chalcopyrite CuBSe2 [I-42d], biaxial ε_∥ = -3%, (100) plane; HISS+SOC; calculated band gap 2.5 eV
ceria (CeO2) [Fm-3m], +2.4% uniaxial strain along [110]; HSE; calculated smallest direct gap 3.603 eV; vs observed: unstrained CeO2 (fluorite, Fm-3m): smallest direct gap 3.37 eV (powder, diffuse reflectance)
trigonal ZnLaPt2Al2 [P-3m1]; r²SCAN+SOC; volume 19 Å³ per atom
hexagonal Al3PAs2 [P63mc], [1-100] axis strained uniaxially by -2%; AK13; calculated band gap 2.5 eV
tetragonal Mg2LaCu2 [I4/mmm], in the unit cell of Mg2LaPt2; GGA-PBEsol; calculated band gap 0.0 eV
monoclinic RbKAuAs [P21/m], biaxial ε_∥ = -2.25%, (010) plane; DSH; calculated smallest direct gap 2.028 eV
trigonal TiMo2Si2C5 [P3m1]; MACE-MPA-0 (machine-learned potential); volume 12 Å³ per atom
tetragonal CaGa2SiN4 [I-42m]; TASK; hole mass (harmonic mean over directions) 1.035 m_e
MgBeGe2P4 [I-4], -3.6% biaxial strain in the (001) plane; GGA-PBEsol (remark: without LO-TO splitting); highest zone-center phonon 584 cm⁻¹
Mg3Pt2Au [P4/mmm], +1.5% biaxial strain in the (110) plane; r²SCAN (remark: without LO-TO splitting); highest zone-center phonon 309 cm⁻¹
cubic Mg4TiSiO8 [F-43m]; r²SCAN; formation energy -3.1 eV per atom
fcc Ca [Fm-3m], -1.5% uniaxial strain along [111]; WC; calculated band gap 0.0 eV; vs observed: unstrained Ca (fcc, Fm-3m): band gap 0 eV (a metal, no gap)
monoclinic CaGa2SiP3N [Cm]; GGA-PBEsol; transverse speed of sound in a polycrystal 3.349 km/s; elastic Debye temperature 423.2 K
orthorhombic ordered Cs0.5Rb0.5HPo [Amm2]; PET-MAD-S 1.6 (machine-learned potential); volume 36 Å³ per atom
tetragonal BaGaAlSe4 [P4/nbm], biaxial ε_∥ = -1.5%, (001) plane; MACE-MPA-0 (machine-learned potential); lowest optical phonon at the zone centre (negative if imaginary) 36.21 cm⁻¹
rock-salt GaN [Fm-3m]; GFN1-xTB (tight binding); volume 11 Å³ per atom; vs observed: GaN (P63mc): volume 11.52 Å³/atom (diffraction)
BaMg2As2O8 [R-3], at 1.5 GPa; HSE; calculated smallest direct gap 5.745 eV
monoclinic TiNbVN3 [Cm]; GGA-PBEsol; phonon-limited resistivity at 300 K 33 μΩ cm
tetragonal V4CrMn [P4/mmm]; GGA-PBEsol; bulk modulus 232 GPa
tetragonal HfMo5Ga2 [P-4m2], in the unit cell of HfCr5Ga2; HSE12s; calculated band gap 0.0 eV
bixbyite In2O3 [Ia-3], +2.4% biaxial strain in the (001) plane; GW (G0W0 from r²SCAN); calculated band gap 1.7 eV; vs observed: unstrained In2O3 (Ia-3): optical gap 3.7 eV
cubic Mg3NBi [Pm-3m]; GGA-PBEsol; Poisson's ratio (Hill average) 0.203; longitudinal speed of sound in a polycrystal 5.183 km/s; transverse speed of sound in a polycrystal 3.165 km/s; elastic Debye temperature 405.3 K
cubic NbNi2 [Fd-3m]; r²SCAN; density 9.154 g/cm³; mean distance to the nearest neighbour 2.517 Å; lattice constant a 6.733 Å; mean distance from the Ni site to its 6 nearest neighbours 2.380 Å
monoclinic ordered Sr0.2Ca0.8O [C2/m], (001) biaxial strain, ε_∥ = +1.6%, ε_⊥ = 0; HISS; calculated smallest direct gap 6.347 eV
tetragonal NiCo2In3 [P4/mmm]; HSE12s (remark: doubtful); volume 17 Å³ per atom
tetragonal Au2PdSn [I-4m2]; MACE-MPA-0 (machine-learned potential); volume 18 Å³ per atom
rhombohedral Cd3Zn4S7 [R3m]; AK13; calculated smallest direct gap 2.931 eV
GeSn2Se6 [C2/m]; r²SCAN (remark: doubtful: it includes the strain energy of another functional's geometry); formation energy -0.3 eV per atom
rhombohedral Sb2Se2Te [R3m], [1-100] axis strained uniaxially by +1.2%; r²SCAN+D3(BJ); energy relative to the unstrained cell 0.843 meV/atom; uniaxial stress, positive in tension 0.787 GPa
hexagonal Pd3Pt3GeSi2 [P-6]; GGA-PBEsol; volume 14 Å³ per atom
monoclinic InCuSnS3 [P21/m]; r²SCAN (remark: without LO-TO splitting); highest zone-center phonon 286 cm⁻¹
monoclinic tungsten trioxide [P21/c]; B3LYP; calculated smallest direct gap 3.024 eV; vs observed: smallest direct gap 3.5 eV (direct optical gap, photoelectrochemical)